| compound | space group | system | theory | remark | result | experiment |
|---|---|---|---|---|---|---|
| C3H5NS2 | P-1 | - | HSE06+D3(BJ) | - | calculated smallest direct gap 3.894 eV | - |
| BaP$_{2}$O$_{4}$H$_{4}$ | Ccce, No. 68 | -0.5% axial strain in the [001] direction | HSE06+D3(BJ) | - | calculated smallest direct gap 6.755 eV; directionally averaged hole effective mass (harmonic mean) 1.475 mₑ | - |
| In$_{2}$Ga$_{3}$Al$_{3}$As$_{8}$ | P3m1, No. 156 | ordering with P3m1 symmetry, 20% of pairs unlike | HSE12s | - | calculated smallest direct gap 1.225 eV | - |
| GaAlAs$_{2}$ | P3m1, No. 156 | - | evGW0@r2SCAN | - | calculated smallest direct gap 1.840 eV | - |
| MgHg2ZnTe4 | P-4m2 | +1% uniaxial strain along [001] | OFR2 | - | calculated smallest direct gap 0.473 eV | - |
| InGaAlP$_{3}$ | P3m1, No. 156 | - | DFT-PBEsol | - | calculated smallest direct gap 1.057 eV | - |
| Cs$_{2}$NiTeO$_{6}$ | P$\bar{3}$m1, No. 164 | at a pressure of 8 GPa | GW (G0W0@r2SCAN) | - | calculated smallest direct gap 4.121 eV | - |
| LiCuHgSiS$_{4}$ | I$\bar{4}$, No. 82 | - | DFT (LDA) | - | calculated smallest direct gap 1.084 eV | - |
| BaHfAs$_{2}$O$_{8}$ | C2/m, No. 12 | - | DFT (r2SCAN) | - | calculated smallest direct gap 4.829 eV | - |
| zinc metavanadate (ZnV$_{2}$O$_{6}$) | C2, No. 5 | -3% axial strain in the [100] direction | DD-r2SCANH | - | calculated smallest direct gap 4.524 eV | unstrained ZnV2O6 (C2/m): smallest direct gap = 2.6 eV (powder, diffuse reflectance) |
| indium digermanate (In$_{2}$Ge$_{2}$O$_{7}$) | Fd$\bar{3}$m, No. 227 | ε$_{biax}$ = -1.5% in the (111) plane | DFT-PBEsol | - | calculated smallest direct gap 1.513 eV | unstrained In2Ge2O7 (C2/m): band gap = 4.43 eV |
| C$_{6}$H$_{3}$Cl$_{3}$ | C2/c, No. 15 | at a pressure of 2 GPa | rVV10 | - | calculated smallest direct gap 3.180 eV | - |
| Al2O3 | P63/mmc | - | DFT-PBEsol | - | calculated smallest direct gap 4.248 eV | Al2O3 (R-3c): band gap = 8.8 eV |
| double perovskite LiLa$_{2}$NbO$_{6}$ | - | -0.5% axial strain in the [001] direction | hybrid DFT (HSE06) | - | calculated smallest direct gap 5.167 eV | - |
| Ta4SeS11 | Pm | - | r2SCAN+D3(BJ) | doubtful: the gap is so narrow that the bands may be crossed or inverted | calculated smallest direct gap 0.370 eV | - |
| C$_{6}$H$_{18}$N$_{8}$O$_{6}$S$_{2}$ | P$\bar{1}$, No. 2 | - | PBEsol+D3 | - | calculated smallest direct gap 2.835 eV | - |
| molybdenum(IV) selenide (MoSe$_{2}$) | P$\bar{6}$m2, No. 187 | at a pressure of 1.5 GPa | DD-RSH-CAM | - | calculated smallest direct gap 2.075 eV; optical transition energy (median) 4.523 eV | MoSe2 (P63/mmc) at ambient pressure: smallest direct gap = 1.47 eV (single crystal, optical absorption) |
| Sc2GeTe | I-42d | - | DFT (r2SCAN) | - | calculated smallest direct gap 0.717 eV | - |
| Na2TlNbO4 | I-42m | - | DD-RSH-CAM | - | calculated smallest direct gap 5.866 eV | - |
| zinc-blende beryllium monosulfide | - | ε$_{biax}$ = +1% in the (001) plane | PBEsol+D3(BJ) | - | calculated smallest direct gap 5.486 eV | - |
| In$_{2}$Al$_{5}$As$_{4}$Sb$_{3}$ | R3m, No. 160 | -0.75% axial strain in the [0001] direction | hybrid DFT (HSE06) | - | calculated smallest direct gap 0.376 eV | - |
| WMo$_{2}$Se$_{4}$Te$_{2}$ | P3m1, No. 156 | +1.2% axial strain in the [11$\bar{2}$0] direction | HSE06+D3 | - | calculated smallest direct gap 1.051 eV; directionally averaged hole effective mass (harmonic mean) 0.661 mₑ; strain energy E$_{s}$ 1.581 meV atom⁻¹; σ$_{uniaxial}$ (tensile > 0) 1.943 GPa | - |
| Cu$_{2}$ZrSe$_{2}$Te | Imm2, No. 44 | - | DFT (r2SCAN) | - | calculated smallest direct gap 0.604 eV | - |
| tungsten dioxydifluoride (WO$_{2}$F$_{2}$) | Cmcm, No. 63 | - | hybrid DFT (HSE06) | - | calculated smallest direct gap 5.243 eV | - |
| ScGaInAlN4 | Pm | - | hybrid DFT (HSE06) | - | calculated smallest direct gap 2.889 eV | - |
| Sr$_{2}$In$_{2}$Se$_{5}$ | Ima2, No. 46 | - | evGW@r2SCAN | - | calculated smallest direct gap 1.113 eV | - |
| Zn$_{3}$InAlSe$_{6}$ | R3, No. 146 | ε$_{biax}$ = +1.5% in the (0001) plane | MVS | - | calculated smallest direct gap 2.501 eV | - |
| rock-salt barium monosulfide | - | - | hybrid DFT (HSE06) | - | calculated smallest direct gap 3.263 eV; arithmetic mean of the Voigt and Reuss shear moduli 25.90 GPa; Young's modulus (Voigt–Reuss–Hill average) 65.00 GPa; stiffness matrix element C11 95.59 GPa; stiffness matrix element C12 18.42 GPa; stiffness matrix element C44 19.74 GPa | smallest direct gap = 3.94 eV (NaCl type, single crystal, 2 K, direct gap at X point) |
| Tl$_{6}$WO$_{12}$ | R$\bar{3}$, No. 148 | - | hybrid DFT (HSE06) | - | calculated smallest direct gap 1.371 eV | - |
| AgZnGaSe$_{3}$ | Cm, No. 8 | +1% axial strain in the [010] direction | HSEsol | - | calculated smallest direct gap 0.988 eV | - |
| SbAlCl$_{6}$ | C2/m, No. 12 | ε$_{biax}$ = -1% in the (010) plane | GW (G0W0@r2SCAN) | - | calculated smallest direct gap 6.106 eV | - |
| Bi2SiN2O2 | P-3m1 | - | hybrid DFT (HSE06) | - | calculated smallest direct gap 2.123 eV; directionally averaged hole effective mass (harmonic mean) 1.136 mₑ; optical transition energy (median) 5.744 eV | - |